Simulation summary

formula; space group; system; method; remark; result; lab value
hexagonal La2O2S; P-3m1; +3% biaxial strain in the (0001) plane; r²SCAN; -; volume 20.5 Å³/atom; unstrained La2O2S (P-3m1): volume = 19.70 Å³/atom (diffraction)
zinc-blende GaAs; F-43m; +2.4% uniaxial strain along [110]; bond-order (force field); -; volume 23.0 Å³/atom; unstrained GaAs (F-43m): volume = 22.59 Å³/atom (diffraction)
Al₂CuTi; No. 123; -; r²SCAN; -; formation energy -0.42 eV/atom; -
InNaO₂; No. 166; -; LDA; -; volume 12.0 Å³/atom; -
Hf₃N₄Zr; No. 187; -; GGA-PBEsol; doubtful; density of states within about 0.2 eV of the Fermi level 0.275 states/eV per atom; -
Ni₄ScSi₄Zr; No. 65; -; LDA; -; formation energy -0.89 eV/atom; -
Al₂AsInP₂; No. 156; -; GFN1-xTB (tight binding); -; "shear modulus (Hill average) 26.32 GPa; Young's modulus (Hill average) 69.66 GPa; elastic constant C11 104.7 GPa; elastic constant C12 45.95 GPa; elastic constant C13 41.65 GPa; elastic constant C33 123.8 GPa"; -
C54-Si₂Ti; -; (001)-plane biaxial strain: +2%; PW91; -; calculated band gap 0.00 eV; unstrained Si2Ti (face-centred orthorhombic, Fddd): band gap = 0 eV (a metal, no gap)
half-Heusler LiNZn; -; -; GGA-PBEsol; -; volume 9.5 Å³/atom; volume = 9.67 Å³/atom (diffraction)
B1 LaSb; -; -; RPBE; -; density of states within about 0.2 eV of the Fermi level 0.126 states/eV per atom; -
BInPSb; No. 160; -; vdW-DF-C09; -; calculated band gap 0.55 eV; -
AlAsCW; No. 156; -; GGA-PBE; -; formation energy 0.32 eV/atom; -
AlGeLi; No. 129; -; GGA-PBEsol; -; volume 18.0 Å³/atom; AlGeLi (F-43m): volume = 17.81 Å³/atom (293 K, diffraction)
CaAuSb; P63/mmc; -; GGA-PBEsol; without LO-TO splitting; highest zone-center phonon frequency 197 cm-1; -
In; No. 139; (001)-plane biaxial strain: +1.5%; r²SCAN; -; "density of states within about 0.2 eV of the Fermi level 0.443 states/eV per atom; mean Fermi velocity 15.57 10⁵ m/s; Drude plasma energy (mean over directions) 10.80 eV; Drude plasma energy (in the basal plane) 11.00 eV; Drude plasma energy (along c) 10.38 eV; resistivity times mean free path, ρλ (mean over directions) 7.048 10⁻¹⁶ Ω m²"; unstrained In (I4/mmm): plasma energy = 10.9 eV (unrestricted Drude plus two-Lorentz fit)
GaSb; -; -; GGA-PBEsol; -; bulk modulus 51 GPa; bulk modulus = 56.35 GPa (zincblende, single crystal, 300 K)